DFT results

rev-vdW-DF2 run on hexagonal gallium mononitride (P6₃/mmc) (remark: without LO-TO splitting) finished: ω_max(Γ) = 714 cm⁻¹; vs measured: GaN (F-43m): highest zone-centre phonon = 552 cm⁻¹
DFT (r2SCAN) run on monoclinic ordered In₀.₇₅Al₀.₂₅As (Cm) finished: computed band gap E_g = 0.60 eV
PET-OMat-S (machine-learned potential) run on tetragonal lithium indate, (001) in-plane biaxial strain of -1.2% finished: E_strain = 2.143 meV per atom, mean in-plane stress σ_∥ (positive = tensile) = -2.498 GPa
SevenNet-0 (machine-learned potential) run on Ru4GeSi3 (R3) finished: isotropic shear modulus μ (Hill approximation) = 37.04 GPa, isotropic Young's modulus in the Voigt–Reuss–Hill (VRH) scheme = 87.61 GPa, C11 = 99.60 GPa, C12 = 21.00 GPa, C13 = 12.81 GPa, C33 = 122.2 GPa
SevenNet-0+D3(BJ) (machine-learned potential) run on cubic perovskite lead metagermanate, under uniaxial strain of -2% in the [001] direction finished: E_strain = 2.483 meV per atom, uniaxial tensile stress (negative in compression) = -3.500 GPa
DFT (PBE) run on SnGeO4 (Pmn21) finished: maximum distance from Sn to its first-shell neighbors = 2.108 angstrom
DFT (PBEsol) run on Cs5Sr2Bi3 (I4/mmm) finished: lowest zone-centre optic mode frequency (negative when imaginary) = 20.45 cm⁻¹
DFT (r2SCAN) run on Mg3SeTe2 (Imm2) finished: electron band mass = 0.21 mₑ